[MACE-MPA-0+D3(BJ) (machine-learned potential)] SnGe2As3 [Cm, monoclinic]: shear modulus (Hill average) = 20.16 GPa, Young's modulus (Hill average) = 51.82 GPa, highest zone-centre vibration of the computed cell = 269.2 cm⁻¹, energy of mixing from GeAs and SnAs in the C2/m structure = 15.43 meV/atom, Poisson's ratio (Hill average) = 0.285
[PET-OMat-S (machine-learned potential)] HfPd6Zn [P4/mmm, tetragonal]: shear modulus (Hill average) = 54.82 GPa, Young's modulus (Hill average) = 147.2 GPa, elastic constant C11 = 201.6 GPa, elastic constant C12 = 129.5 GPa, elastic constant C13 = 137.5 GPa, elastic constant C33 = 185.2 GPa
[PET-MAD-S 1.6 (machine-learned potential)] BiInF6 [R-3, rhombohedral] (remark: doubtful: it relaxed to a cell whose proportions differ from the given one's by over 8%): shear modulus (Hill average) = 13.86 GPa, Young's modulus (Hill average) = 32.58 GPa, elastic constant C11 = 26.34 GPa, elastic constant C12 = 0.42 GPa, elastic constant C13 = 19.08 GPa, elastic constant C33 = 59.14 GPa
[rigid-ion Morse (force field)] Ba3MgO4 [Cmmm, orthorhombic]: shear modulus (Hill average) = 25.11 GPa, Young's modulus (Hill average) = 65.47 GPa, Poisson's ratio (Hill average) = 0.303, longitudinal speed of sound in a polycrystal = 3.942 km/s, transverse speed of sound in a polycrystal = 2.094 km/s, elastic Debye temperature = 265.2 K
[r²SCAN] RbTaSI2Cl2 [C2, monoclinic]: shear modulus (Hill average) = 4.14 GPa, Young's modulus (Hill average) = 10.38 GPa, highest zone-centre vibration of the computed cell = 470.0 cm⁻¹, Poisson's ratio (Hill average) = 0.254, longitudinal speed of sound in a polycrystal = 1.754 km/s, transverse speed of sound in a polycrystal = 1.007 km/s
[PBEsol] MgBeSe2 [P-4m2, tetragonal]: shear modulus (Hill average) = 25.27 GPa, Young's modulus (Hill average) = 66.63 GPa, highest zone-centre vibration of the computed cell = 508.4 cm⁻¹, Poisson's ratio (Hill average) = 0.319, longitudinal speed of sound in a polycrystal = 5.032 km/s, transverse speed of sound in a polycrystal = 2.596 km/s
[SevenNet-l3i5 (machine-learned potential)] TaMoW3 [I4mm, tetragonal]: shear modulus (Hill average) = 68.92 GPa, Young's modulus (Hill average) = 191.0 GPa, elastic constant C11 = 373.0 GPa, elastic constant C12 = 231.3 GPa, elastic constant C13 = 233.4 GPa, elastic constant C33 = 364.5 GPa
[SevenNet-0 (machine-learned potential)] Co2MnAl [P4/mmm]: shear modulus (Hill average) = 64.99 GPa, Young's modulus (Hill average) = 175.0 GPa, elastic constant C11 = 282.8 GPa, elastic constant C12 = 105.2 GPa, elastic constant C13 = 176.4 GPa, elastic constant C33 = 231.6 GPa
[PET-OMat-S (machine-learned potential)] Zn4SSeTe2 [R3m]: shear modulus (Hill average) = 24.33 GPa, Young's modulus (Hill average) = 62.79 GPa, elastic constant C11 = 86.69 GPa, elastic constant C12 = 33.33 GPa, elastic constant C13 = 27.66 GPa, elastic constant C33 = 98.28 GPa
[PET-OMat-S (machine-learned potential)] Ca2Cu2Sn [Cmmm, orthorhombic] (remark: doubtful: it relaxed to a cell whose proportions differ from the given one's by over 8%): shear modulus (Hill average) = 31.50 GPa, Young's modulus (Hill average) = 77.13 GPa, Poisson's ratio (Hill average) = 0.224, longitudinal speed of sound in a polycrystal = 4.257 km/s, transverse speed of sound in a polycrystal = 2.538 km/s, elastic Debye temperature = 297.9 K
[SevenNet-l3i5 (machine-learned potential)] Sc8LiMg3 [Cm, monoclinic]: shear modulus (Hill average) = 19.47 GPa, Young's modulus (Hill average) = 51.51 GPa, highest zone-centre vibration of the computed cell = 275.4 cm⁻¹, energy of mixing from Sc2Mg and Sc2Li in the Cmcm structure = -0.905 meV/atom, Poisson's ratio (Hill average) = 0.323, longitudinal speed of sound in a polycrystal = 5.394 km/s
[MACE-MPA-0 (machine-learned potential)] Zr4As3PTe2Se2 [P1, triclinic]: shear modulus (Hill average) = 45.14 GPa, Young's modulus (Hill average) = 112.0 GPa, highest zone-centre vibration of the computed cell = 233.5 cm⁻¹, energy of mixing from Zr2As2TeSe and Zr2P2TeSe in the Imm2 structure = 4.579 meV/atom, Poisson's ratio (Hill average) = 0.240, longitudinal speed of sound in a polycrystal = 4.487 km/s
[PBEsol] In4GaSb3Te3 [Pmm2, orthorhombic]: shear modulus (Hill average) = 15.75 GPa, Young's modulus (Hill average) = 40.27 GPa, highest zone-centre vibration of the computed cell = 210.9 cm⁻¹, energy of mixing from Ga5Sb3Te3 and In5Sb3Te3 in the Pmm2 structure = -4.199 meV/atom, Poisson's ratio (Hill average) = 0.278, longitudinal speed of sound in a polycrystal = 3.006 km/s
[PET-OMat-S (machine-learned potential)] ScNiGe [P63mc, hexagonal]: shear modulus (Hill average) = 58.12 GPa, Young's modulus (Hill average) = 148.7 GPa, elastic constant C11 = 216.8 GPa, elastic constant C12 = 99.47 GPa, elastic constant C13 = 70.52 GPa, elastic constant C33 = 135.3 GPa
[PET-MAD-S 1.6 (machine-learned potential)] MgZr3C [Pm-3m]: shear modulus (Hill average) = 77.66 GPa, Young's modulus (Hill average) = 191.0 GPa, elastic constant C11 = 237.8 GPa, elastic constant C12 = 57.80 GPa, elastic constant C44 = 70.39 GPa, Poisson's ratio (Hill average) = 0.230
[PBEsol] ZnHg2Te3 [I-4m2, tetragonal]: shear modulus (Hill average) = 16.49 GPa, Young's modulus (Hill average) = 44.03 GPa, elastic constant C11 = 70.27 GPa, elastic constant C12 = 24.98 GPa, elastic constant C13 = 37.89 GPa, elastic constant C33 = 58.01 GPa
[EAM (force field)] Ni9Cu2Ag [C2/m, monoclinic]: shear modulus (Hill average) = 60.99 GPa, Young's modulus (Hill average) = 159.4 GPa, highest zone-centre vibration of the computed cell = 300.2 cm⁻¹, energy of mixing from Ni3Cu and Ni3Ag in the R-3m structure = 11.06 meV/atom, Poisson's ratio (Hill average) = 0.307, longitudinal speed of sound in a polycrystal = 4.912 km/s
[PET-OMat-S+D3(BJ) (machine-learned potential)] MgTiRhGa [F-43m, cubic]: shear modulus (Hill average) = 56.90 GPa, Young's modulus (Hill average) = 150.5 GPa, elastic constant C11 = 168.7 GPa, elastic constant C12 = 127.3 GPa, elastic constant C44 = 108.8 GPa, Poisson's ratio (Hill average) = 0.322
[LDA] β-SnTe: shear modulus (Hill average) = 33.55 GPa, Young's modulus (Hill average) = 82.73 GPa, elastic constant C11 = 150.0 GPa, elastic constant C12 = 2.44 GPa, elastic constant C44 = 18.55 GPa, Poisson's ratio (Hill average) = 0.233; vs measured: shear modulus = 19.7 GPa (ultrasonic pulse echo), Young's modulus = 51.2 GPa (ultrasonic pulse echo), C11 = 112.5 GPa (298 K), C12 = 2.1 GPa (298 K), C44 = 11.72 GPa (298 K), Poisson's ratio = 0.267 (isotropic average of measured elastic constants)
[PET-OMat-S (machine-learned potential)] K2CdZnP2 [P-6m2, hexagonal]: shear modulus (Hill average) = 20.91 GPa, Young's modulus (Hill average) = 51.57 GPa, elastic constant C11 = 92.39 GPa, elastic constant C12 = 33.63 GPa, elastic constant C13 = 8.54 GPa, elastic constant C33 = 39.35 GPa
[PBEsol] CsLiS [P4/nmm]: shear modulus (Hill average) = 15.15 GPa, Young's modulus (Hill average) = 37.13 GPa, elastic constant C11 = 47.23 GPa, elastic constant C12 = 12.04 GPa, elastic constant C13 = 15.90 GPa
[LDA] YSc3Pt4Sb4 [P-43m, cubic]: shear modulus (Hill average) = 59.99 GPa, Young's modulus (Hill average) = 155.8 GPa, highest zone-centre vibration of the computed cell = 253.7 cm⁻¹, energy of mixing from YPtSb and ScPtSb in the F-43m structure = 9.495 meV/atom, Poisson's ratio (Hill average) = 0.298, longitudinal speed of sound in a polycrystal = 4.602 km/s
[PBEsol] Ta3VPt4Al4 [P-43m, cubic]: shear modulus (Hill average) = 79.54 GPa, Young's modulus (Hill average) = 208.3 GPa, highest zone-centre vibration of the computed cell = 330.3 cm⁻¹, energy of mixing from TaPtAl and VPtAl in the F-43m structure = 10.37 meV/atom, Poisson's ratio (Hill average) = 0.309, longitudinal speed of sound in a polycrystal = 4.993 km/s
[SevenNet-l3i5 (machine-learned potential)] LiSrSb [P-6m2]: shear modulus (Hill average) = 16.36 GPa, Young's modulus (Hill average) = 42.17 GPa, elastic constant C11 = 61.39 GPa, elastic constant C12 = 22.80 GPa, elastic constant C13 = 19.68 GPa, elastic constant C33 = 53.87 GPa
[PBEsol] Sn4GeSe5 [R-3m]: shear modulus (Hill average) = 33.74 GPa, Young's modulus (Hill average) = 84.70 GPa, elastic constant C11 = 100.0 GPa, elastic constant C12 = 27.86 GPa, elastic constant C13 = 44.46 GPa, elastic constant C33 = 85.39 GPa
[PET-MAD-S 1.6 (machine-learned potential)] Mg2PtCu [Fm-3m]: shear modulus (Hill average) = 27.21 GPa, Young's modulus (Hill average) = 74.49 GPa, elastic constant C11 = 166.1 GPa, elastic constant C12 = 25.70 GPa, elastic constant C13 = 91.17 GPa, elastic constant C33 = 101.4 GPa
[PBEsol] Y3InO6 [R3, rhombohedral]: shear modulus (Hill average) = 60.09 GPa, Young's modulus (Hill average) = 159.0 GPa, highest zone-centre vibration of the computed cell = 578.4 cm⁻¹, energy of mixing from In2O3 and Y2O3 in the R-3c structure = 16.33 meV/atom, Poisson's ratio (Hill average) = 0.323, longitudinal speed of sound in a polycrystal = 6.350 km/s
[PBEsol] BaAlGaO4 [P1, triclinic]: shear modulus (Hill average) = 36.61 GPa, Young's modulus (Hill average) = 95.02 GPa, highest zone-centre vibration of the computed cell = 852.9 cm⁻¹, Poisson's ratio (Hill average) = 0.298, longitudinal speed of sound in a polycrystal = 5.231 km/s, transverse speed of sound in a polycrystal = 2.807 km/s
[PET-OMat-S+D3(BJ) (machine-learned potential)] stannite Cu2HgGeTe4 [I-42m, tetragonal]: shear modulus (Hill average) = 17.86 GPa, Young's modulus (Hill average) = 48.13 GPa, elastic constant C11 = 68.42 GPa, elastic constant C12 = 46.45 GPa, elastic constant C13 = 45.18 GPa, elastic constant C33 = 62.24 GPa
[PBEsol] Na2Li2SrP2 [R-3m, rhombohedral]: shear modulus (Hill average) = 29.58 GPa, Young's modulus (Hill average) = 70.12 GPa, elastic constant C11 = 87.70 GPa, elastic constant C12 = 18.14 GPa, elastic constant C13 = 17.57 GPa
[PET-OMat-S (machine-learned potential)] SrMgPd2Zn2 [P-3m1, trigonal]: shear modulus (Hill average) = 22.39 GPa, Young's modulus (Hill average) = 59.05 GPa, elastic constant C11 = 109.3 GPa, elastic constant C12 = 62.13 GPa, elastic constant C13 = 29.77 GPa, elastic constant C33 = 61.88 GPa
[MACE-MPA-0 (machine-learned potential)] Y3SbS2 [Immm, orthorhombic]: shear modulus (Hill average) = 40.87 GPa, Young's modulus (Hill average) = 103.6 GPa, Poisson's ratio (Hill average) = 0.268, longitudinal speed of sound in a polycrystal = 4.979 km/s, transverse speed of sound in a polycrystal = 2.805 km/s, elastic Debye temperature = 321.6 K